Calculated properties

Calculations on CdMgSiGeO$_{6}$ (R3) with HSE06@PBE yield a calculated direct band gap of 4.522 eV.
Calculations on Cs2LiVO4 (Cmc21) with PBE (remark: doubtful) yield a hole effective mass (harmonic mean over directions) of 8.947 mₑ.
With MACE-MPA-0 (machine-learned potential), we obtain for MnCdO$_{2}$ (R$\bar{3}$m) (remark: not the ground state) a min. optical phonon freq. at Γ (imag. as negative) of 123.4 cm⁻¹.
Calculations on a two-dimensional crystal of HfSeTe (under an in-plane biaxial strain of +1.2%) with PBE yield an E$_{strain}$ of 1.917 meV per atom and an average in-plane stress (tensile positive) of 0.419 N/m.
Calculations on NbFeSe$_{4}$ (P$\bar{6}$m2) ((0001)-plane biaxial strain: -1.2%) with r2SCAN yield an electronic DOS in a window of about ±0.2 eV centered on the Fermi energy of 0.561 states/eV per atom, a spin polarisation near the Fermi level of 18.03 % and a maximum spin magnetic moment on a single atom of 2.399 μ_B.
Calculations on WSO$_{6}$ (I4/mmm) (under 7.5 GPa) with PBEsol yield an average volume per atom of 10.6 Å³/atom.
In the lab, BaLiF3 (Pm-3m) shows a shear modulus of 45.9 GPa (Voigt average of measured elastic constants), a C11 of 130 GPa, a C12 of 46.5 GPa and a C44 of 48.7 GPa. With PBE+D3, we obtain for BaLiF$_{3}$ (Pm$\bar{3}$m) a G$_{VRH}$ of 43.08 GPa, a Young's modulus (Voigt–Reuss–Hill average) of 107.4 GPa, an elastic stiffness c11 of 123.8 GPa, an elastic stiffness c12 of 44.20 GPa and an elastic stiffness c44 of 45.42 GPa.
In experiments on BP (F-43m), the shear modulus is 136 GPa and the Young's modulus is 324 GPa. Calculations on wurtzite BP with BLYP yield a G$_{VRH}$ of 160.0 GPa, a Young's modulus (Voigt–Reuss–Hill average) of 353.1 GPa, an elastic stiffness c11 of 382.1 GPa, an elastic stiffness c12 of 45.55 GPa and an elastic stiffness c13 of 15.03 GPa.
With PBE, we obtain for Ag$_{2}$NiRu (P4/mmm) a ΔH$_{f}$ of 0.48 eV atom⁻¹.
Calculations on ordered Hf$_{0.5}$Ti$_{0.5}$Si$_{2}$ (Amm2) (-1% strain applied along the [001] axis) with PBEsol yield a largest Ti–ligand distance in the first coordination shell of 2.759 Å and a ⟨ε$_{⊥}$⟩ of 0.202 %.
Calculations on SnCuIn$_{2}$ (Fm$\bar{3}$m) with MACE-MPA-0 (machine-learned potential) (remark: without LO-TO splitting) yield a highest phonon wavenumber at q = 0 (without LO–TO splitting) of 93 cm⁻¹.
With HSE06@PBE, we obtain for ZnHgPb$_{6}$Se$_{8}$ (P2/m) a calculated band gap of 1.24 eV.